| Compound | Space group | Case | Functional | Remark | Result | observed |
|---|---|---|---|---|---|---|
| orthorhombic tin monosulfide | Pnma, no. 62 | - | r²SCAN+rVV10 and r²SCAN | - | strongest Raman line 205 cm-1; strongest Raman line percent of area 57; strongest Raman line efficiency 42000 ×10⁻⁹ per cm per sr; total Raman efficiency 74000 ×10⁻⁹ per cm per sr; mean electronic permittivity 12.46 | electronic permittivity 19 (single crystal, along b, 300 K, oscillator fit to polarised far-infrared reflectivity) |
| CsHoSiS4 | P212121, no. 19 | - | r²SCAN+rVV10 and r²SCAN | signs depend on the cell's orientation | piezoelectric strain coefficient (d14) 0.3 pC/N; piezoelectric strain coefficient (d25) 3.0 pC/N; piezoelectric strain coefficient (d36) -2.1 pC/N | - |
| GaO (gallium monoxide) | P41212, no. 92 | at 300 K | DFT (r2SCAN) | - | frequency below which heat is carried in 100 nm grains (50%) 70 cm-1; frequency below which heat is carried in 100 nm grains (90%) 213 cm-1 | - |
| O3-NaRhO2 | R-3m, no. 166 | hole transport | HSE06 + spin-orbit coupling | - | highest power factor over relaxation time (300 K) 23 ×10¹⁰ W/(m K² s); highest power factor over relaxation time (600 K) 36 ×10¹⁰ W/(m K² s); highest power factor over relaxation time (900 K) 43 ×10¹⁰ W/(m K² s) | - |
| BaCuTiS3 | Cmcm, no. 63 | - | DFT (r2SCAN) | - | rms displacement along one axis at 0 K (Ba) 0.040 Å; rms displacement along one axis at 0 K (Cu) 0.048 Å; rms displacement along one axis at 0 K (Ti) 0.048 Å; rms displacement along one axis at 0 K (S) 0.050 Å | - |
| NaCuZr2F11 | P-1, no. 2 | - | r²SCAN and HSE06 | - | static permittivity 7.8 | - |
| FeOF (iron oxyfluoride) | Pnma, no. 62 | - | r²SCAN+U | - | mean phonon frequency (Fe) 260 cm-1; mean phonon frequency (O) 458 cm-1; mean phonon frequency (F) 296 cm-1 | - |
| orthorhombic Pr2SiO4Te | - | - | DFT (r2SCAN) | without LO-TO splitting | top optical phonon 937 cm-1 | - |